| Formula | Space group | Case | Functional | Remark | Result | measured |
|---|---|---|---|---|---|---|
| B2 ScAu | - | - | r2SCAN meta-GGA | the lattice has imaginary phonons at 295 K in one or more functionals | lattice constant a 3.384 Å | a = 3.369 Å (experimental lattice constant quoted from earlier work) |
| wurtzite GaN doped with 33.3% In on the cation sites | - | (0001) film, -3% biaxial strain, one Ga₃₂In₁₆N₄₈ SQS | DFT (PBEsol) | not checked against measurements | lattice constant a 3.200 Å; lattice constant c 5.456 Å | - |
| polar orthorhombic (Pca21) HfO₂ with Al on 12.5% of the cation sites and compensating vacancies on 3.12% of the O sites | - | (111) film, -2% biaxial strain, one Hf₂₈Al₄O₆₂ SQS | DFT-LDA | not checked against measurements; a more distorted form of the stress-free polar phase is lower | lattice constant a 5.133 Å; lattice constant b 4.898 Å; lattice constant c 4.936 Å | - |
| Zr₂Si | I4/mcm, no. 140 | - | DFT (PBEsol) | - | lattice constant a 6.5533 Å; lattice constant c 5.2675 Å | a = 6.612 Å (tetragonal) |